Compound; Symmetry; System; Functional; Remark; Result; experimental value
silver lead oxide Ag5Pb2O6; P-31m, No. 162; substitutional As on the Pb site, 25% As; PBE; -; "unit-cell edge length a 6.059 Å; lattice parameter c 6.277 Å; average bond length at the dopant site (6 nearest neighbors) 1.908 Å"; -
palladium nickel silicide PdNiSi2; P21/m, No. 11; (001) surface plane, 5.9 Å film; PBEsol; -; electronic density of states near the Fermi level (within about 0.2 eV) 0.554 states/eV per atom; -
wurtzite InN (10-10); P63mc, No. 186; 12.3 Å film; PBE; doubtful: it includes the strain energy of another functional's geometry; surface energy per unit area 1.25 J/m^2; -
CsNaF3; Pm-3m; -; SCAN; doubtful; electronic density of states near the Fermi level (within about 0.4 eV) 1.120 states/eV per atom; -
ordered Ga0.5Al0.5As; Cm, No. 8; -; r2SCAN; -; minimum atomic pair distance r_min 2.450 Å; -
TiGeSb; P4/nmm; (100) surface, 7.4 Å film; PBEsol; -; surface energy per unit area 1.44 J/m^2; -
cotunnite-type CaH2; Pnma; (100) surface, 11.8 Å film; HSE06@PBE; -; EA 1.66 eV; -
lithium copper oxide LiCuO; I4/mmm, No. 139; substitutional Na on the Li site, 1 in 12; PBE; -; "unit-cell edge length a 8.525 Å; lattice parameter c 3.966 Å; average bond length at the dopant site (4 nearest neighbors) 2.282 Å; per-atom volume change ΔV/V0 2.757 %"; -
ilmenite-type CoTiO3; -; -; MACE-MPA-0 (machine-learned potential); -; average volume per atom 10.7 A^3/atom; volume = 10.31 Å³/atom (diffraction)
tantalum silicide TaSi2; -; (001)-cut slab, about 8 Å thick, with Al for the outermost Si; PBE+SOC; -; electronic DOS g(EF) 0.283 states/eV per atom; -
CdZnSeTe; P3m1, No. 156; -; r2SCAN; -; Γ-point frequency of the computational cell's topmost phonon branch 190.8 cm⁻¹; -
intermetallic Ti2MoAl; Fm-3m, No. 225; -; LDA (VWN); doubtful: the average over energy may be far from the value at the Fermi level itself, and can even change the other way; electronic density of states near the Fermi level (within about 0.4 eV) 0.688 states/eV per atom; -
2H-AlP (11-20); -; 3.9 Å film; SevenNet-0 (machine-learned potential); -; surface energy per unit area 0.65 J/m^2; -
manganese telluride MnTe; P63/mmc, No. 194; -; PBEsol; not the ground state; magnetic moment 1.85 μB/atom; -
intermetallic Mg5Au (10-10); R32, No. 155; 6.2 Å film; LDA; -; work function φ 3.14 eV; -
Al2GaP2As (010); Imm2, No. 44; 11.7 Å film; HSE06@PBE; -; IP 5.73 eV; -
HfZrTi2Ge4Si4; C222, No. 21; -; r2SCAN; -; mean interatomic distance between hafnium and its 10 nearest neighbouring atoms 2.797 Å; -
demicheleite-(Cl) (BiSCl); -; neutral H at an interstitial site, 24-atom cell, from the pure elements; PBEsol+D3; doubtful: it includes the strain energy of another functional's geometry; formation enthalpy 0.78 eV; -
B2 RuTi; Pm-3m; (110) surface, 17.2 Å film; r2SCAN; -; work function φ 4.51 eV; -
trigonal Li2ZrF6; -; -; LDA; doubtful: it includes the strain energy of another functional's geometry; formation energy from the elements -3.77 eV per atom; -
Ga4N3P; P3m1; Ge substituting for P, 1 in 4; PBE; doubtful; electronic density of states near the Fermi level (within about 0.4 eV) 0.080 states/eV per atom; -
calcium magnesium germanide CaMgGe; F-43m, No. 216; (110) surface plane, 9.6 Å film; PBE; -; computed Eg 0.66 eV; -
cesium tin iodide Cs2SnI6; Fm-3m, No. 225; (111) surface plane, 20.9 Å film; PBE; -; IP 5.70 eV; Cs2SnI6 (Fm-3m): ionisation energy = 5.92 eV (approximate value, X-ray photoelectron spectroscopy)
half-Heusler ScAuSn; F-43m, No. 216; -; LDA; -; computed Eg 0.16 eV; -